DFT results

| Crystal | Symmetry | System | experiment | Theory | Remark | Result |
|---|---|---|---|---|---|---|
| V6WGe | #200 | Va_W^{0} defect, 32-atom cell | - | r2SCAN | - | near-Fermi-level density of states (DOS, window half-width ≈ 0.4 eV) 0.973 states/eV per atom |
| Hf3Zr2C2N3 | #160 | - | - | r2SCAN | - | near-Fermi-level density of states (DOS, window half-width ≈ 0.4 eV) 0.239 states/eV per atom |
| MoPd6Al | #123 | - | - | HSE06 | - | near-Fermi-level density of states (DOS, window half-width ≈ 0.4 eV) 0.306 states/eV per atom; spin polarisation in the vicinity of the Fermi level 50.79 %; maximum local spin moment 1.331 μB |
| CrB-type nickel monoboride | - | O_B defect, 1 in 12 | - | PBEsol+U | - | near-Fermi-level density of states (DOS, window half-width ≈ 0.4 eV) 0.299 states/eV per atom |
| ScFe2SiC | #63 | - | - | BLYP | - | near-Fermi-level density of states (DOS, window half-width ≈ 0.4 eV) 0.841 states/eV per atom |
| Mg4Ta3TiN8 | #166 | C_N defect (next to 3 Mg, 2 Ta and 1 Ti), 1 in 16 | - | PBEsol | - | near-Fermi-level density of states (DOS, window half-width ≈ 0.4 eV) 0.255 states/eV per atom |
| ZrZnGa2 | #123 | Va_Zn^{0} defect, 32-atom cell | - | r2SCAN+SOC | - | near-Fermi-level density of states (DOS, window half-width ≈ 0.4 eV) 0.251 states/eV per atom |
| ZrTiN2 | #99 | - | - | HSE06 | - | near-Fermi-level density of states (DOS, window half-width ≈ 0.4 eV) 0.321 states/eV per atom |
| Hf2Nb2VC5 | #160 | W_V defect, 1 in 4 | - | HSE12 | - | near-Fermi-level density of states (DOS, window half-width ≈ 0.4 eV) 0.189 states/eV per atom |
| V8GaC4 | #2 | Ga_V^{0} defect (site 1 of 4), 26-atom cell | - | PBEsol | - | near-Fermi-level density of states (DOS, window half-width ≈ 0.4 eV) 0.671 states/eV per atom |
| AlB2-type chromium diboride | - | - | ordered moment = 0.5 μB (for Cr, in a cycloidal order, by neutron scattering, on a very thin sample) | BEEF-vdW | - | near-Fermi-level density of states (DOS, window half-width ≈ 0.4 eV) 0.655 states/eV per atom; spin polarisation in the vicinity of the Fermi level 43.87 %; maximum local spin moment 1.457 μB |
| Mg3Sc3Rh2 | #189 | Va_Sc^{0} defect, 24-atom cell | - | rev-vdW-DF2 | - | near-Fermi-level density of states (DOS, window half-width ≈ 0.4 eV) 0.727 states/eV per atom |
| La2Pt4NiGa3 | C222 | Pb substituting for Ga (5-fold site), 1 in 9 | - | r2SCAN | - | near-Fermi-level density of states (DOS, window half-width ≈ 0.4 eV) 0.585 states/eV per atom |
| PdNi4In | F-43m | Cu substituting for Ni, 6.25% Cu | - | HSE06 | - | near-Fermi-level density of states (DOS, window half-width ≈ 0.4 eV) 0.599 states/eV per atom |
| V2Cr3 | #139 | Zr_V defect, 1 in 10 | - | HSE06 | - | near-Fermi-level density of states (DOS, window half-width ≈ 0.4 eV) 0.614 states/eV per atom |
| ZrTiSe3Te | #6 | - | - | r2SCAN+SOC | - | near-Fermi-level density of states (DOS, window half-width ≈ 0.4 eV) 0.305 states/eV per atom |
| V9S8 | P1 | neutral V vacancy (site 5 of 9), 34-atom cell | - | LDA | doubtful: the average over energy may be far from the value at the Fermi level itself, and can even change the other way | near-Fermi-level density of states (DOS, window half-width ≈ 0.4 eV) 0.692 states/eV per atom |
| PdSe2 | Pa-3 | - | - | LDA | - | near-Fermi-level density of states (DOS, window half-width ≈ 0.4 eV) 0.598 states/eV per atom |
| CaYAgIn | #216 | Si_In defect, 1 in 8 | - | PBEsol | - | near-Fermi-level density of states (DOS, window half-width ≈ 0.4 eV) 0.524 states/eV per atom |
| SrAg3Al2 | #63 | N_i^{0} defect, 24-atom cell | - | r2SCAN | - | near-Fermi-level density of states (DOS, window half-width ≈ 0.4 eV) 0.324 states/eV per atom |
| MoIr3 | #194 | Pb_Mo defect, 1 in 6 | - | LAK | - | near-Fermi-level density of states (DOS, window half-width ≈ 0.4 eV) 0.516 states/eV per atom |
| TaFePd14 | #123 | - | - | HSE03 | - | near-Fermi-level density of states (DOS, window half-width ≈ 0.4 eV) 0.602 states/eV per atom; spin polarisation in the vicinity of the Fermi level -27.44 %; maximum local spin moment 3.847 μB |
| Sc4Si3 | I-43d | neutral Si vacancy, 28-atom cell | - | HSE06 | - | near-Fermi-level density of states (DOS, window half-width ≈ 0.4 eV) 0.531 states/eV per atom |
| Mn2Co2SiGe | #31 | - | - | PBEsol | doubtful: the average over energy may be far from the value at the Fermi level itself, and can even change the other way | near-Fermi-level density of states (DOS, window half-width ≈ 0.4 eV) 0.679 states/eV per atom |
| Pd2Al | #62 | - | - | HISS | - | near-Fermi-level density of states (DOS, window half-width ≈ 0.4 eV) 0.274 states/eV per atom |
| YRuGa5 | P4/mmm | Ag substituting for Ru, 1 in 4 | - | HSEsol | - | near-Fermi-level density of states (DOS, window half-width ≈ 0.4 eV) 0.247 states/eV per atom |
| IrRh2Al3 | #123 | Va_Ir^{0} defect, 24-atom cell | - | LAK | - | near-Fermi-level density of states (DOS, window half-width ≈ 0.4 eV) 0.273 states/eV per atom |
| ScTaN2 | #194 | Y_Sc defect, 1 in 8 | - | PBEsol | - | near-Fermi-level density of states (DOS, window half-width ≈ 0.4 eV) 0.046 states/eV per atom |
| Y2IrNi3 | #166 | - | - | optB88-vdW | - | near-Fermi-level density of states (DOS, window half-width ≈ 0.4 eV) 0.811 states/eV per atom |
| Mg6PtIn2 | P31m | Ga substituting for In, 1 in 12 | - | r2SCAN | - | near-Fermi-level density of states (DOS, window half-width ≈ 0.4 eV) 0.337 states/eV per atom |
| Mg5Rh6Bi | #12 | - | - | HSE06 | - | near-Fermi-level density of states (DOS, window half-width ≈ 0.4 eV) 0.277 states/eV per atom |
| Co6BSi2 | #189 | B_i^{0} defect, 27-atom cell | - | PBEsol | - | near-Fermi-level density of states (DOS, window half-width ≈ 0.4 eV) 1.034 states/eV per atom; spin polarisation in the vicinity of the Fermi level -29.98 %; net spin magnetization integrated over the cell 9.555 μB; maximum local spin moment 0.881 μB |